Computed values

When cubic AuCu (P213, no. 198) is calculated with HSE06, the calculated bandgap is 0.00 eV. When cubic Li2TlSb (Fm-3m, no. 225) is calculated with r2SCANh, the calculated bandgap is 0.82 eV. When cubic CABB (Fm-3m, no. 225) is calculated with r2SCAN, the atomic volume is 36.5 Å³/atom. We ran HSE06 on tetragonal AuCuIn2Te4 (I-42m, no. 121) and found that its m_e* is 0.04 mₑ. We ran SOGGA on trigonal Sr2H3Br (P-3m1, no. 164) and found that its direction-averaged hole mass m_h (harmonic mean) is 0.258 mₑ, its Hill-averaged shear modulus G_H is 25.57 GPa, its E_VRH is 63.09 GPa, its elastic modulus C11 is 81.55 GPa and its elastic modulus C12 is 26.85 GPa. We ran HSE06 on Mn2OSe (P3m1) (at 1 GPa) and found that its atomic volume is 19.0 Å³/atom. When trigonal CsYS2O8 (P-3m1, no. 164) is calculated with SevenNet-0 (machine-learned potential), the lowest ω_opt(Γ) (< 0 if imaginary) is -34.74 cm-1. When tetragonal YTiIr2Al (I-4m2, no. 119) is calculated with r2SCAN (remark: without LO-TO splitting), the maximum zone-center phonon frequency (no LO-TO splitting) is 357 cm-1. We ran r2SCAN on orthorhombic Fr2CuAgTiS4 (C222, no. 21) and found that its d_max from S to its first coordination shell is 2.586 Å. We ran HSE06 on orthorhombic Mg2Mn2SiGe (Imma, no. 74) (remark: not the ground state) and found that its calculated bandgap is 0.00 eV. When Ba3SiSe5 (I4/mcm) is calculated with r2SCAN+D3(BJ), the lowest ω_opt(Γ) (< 0 if imaginary) is 42.50 cm-1, the average high-frequency dielectric constant is 5.528, the directionally averaged long-wavelength refractive index is 2.351 and the double refraction (n_e − n_o) is 0.036. We ran HSE12+SOC on Nb5Mo (Cmmm) and found that its near-Fermi-level density of states (DOS, window half-width ≈ 0.2 eV) is 0.735 states/eV per atom. We ran PBEsol on tetragonal SrPtZnAl2 (I4mm, no. 107) and found that its near-Fermi-level density of states (DOS, window half-width ≈ 0.2 eV) is 0.526 states/eV per atom, its Hill-averaged shear modulus G_H is 31.90 GPa, its E_VRH is 83.94 GPa, its elastic modulus C11 is 105.4 GPa, its elastic modulus C12 is 51.92 GPa and its elastic modulus C13 is 63.78 GPa. When cubic Ba2ZrPtO6 (Fm-3m, no. 225) is calculated with HSE06, the calculated lowest direct band-gap energy E_dir is 3.274 eV. We ran WC on tetragonal dipotassium oxide (P42/mnm, no. 136) (remark: doubtful) and found that its direction-averaged hole mass m_h (harmonic mean) is 3.828 mₑ. We ran r2SCAN on tetragonal MgBe2ZnS4 (P-42m, no. 111) (+2% biaxial strain in the (001) plane, other dimensions held) and found that its calculated bandgap is 3.72 eV. We ran r2SCAN on ZrNb3C2N2 (P3m1) (on the lattice of TaNb3C2N2) and found that its resistivity ρ at 300 K is 72.0 micro-ohm cm. When monoclinic Sr2Lu2Cu2Se3S3 (Cm, no. 8) (+1.5% uniaxial strain along [010]) is calculated with HSE06, the calculated lowest direct band-gap energy E_dir is 2.348 eV. We ran r2SCAN on orthorhombic Si4GeSn3 (Pmm2, no. 25) (at 1 GPa) (remark: without LO-TO splitting) and found that its maximum zone-center phonon frequency (no LO-TO splitting) is 439 cm-1. We ran PET-OMAD-S (machine-learned potential) on thortveitite-type yttrium pyrosilicate (+0.75% biaxial strain in the (100) plane) and found that its atomic volume is 13.1 Å³/atom. In the lab, unstrained Y2Si2O7 (C2/m) shows a volume of 12.92 Å³/atom (280 K, diffraction). When cubic Hf4N (Pm-3m, no. 221) (-0.75% uniaxial strain along [001]) is calculated with HSE06 (remark: without LO-TO splitting), the maximum zone-center phonon frequency (no LO-TO splitting) is 494 cm-1. When wurtzite beryllia (+1% biaxial strain in the (10-10) plane) is calculated with DD-RSH-CAM, the calculated bandgap is 11.74 eV. In the lab, unstrained BeO (wurtzite, P63mc) shows a band gap of 10.59 eV. We ran M06-SX on tetragonal PtSeO4 (I-4, no. 82) (on the lattice of PtSO4) and found that its calculated bandgap is 3.52 eV. We ran HSE06 on L10 NbIr (+1.6% biaxial strain in the (110) plane) and found that its near-Fermi-level density of states (DOS, window half-width ≈ 0.2 eV) is 0.680 states/eV per atom, its mean carrier speed at the Fermi energy is 7.312 10⁵ m/s, its elastic strain energy is 10.27 meV per atom and its avg. in-plane stress (+ = tension) is 5.939 GPa.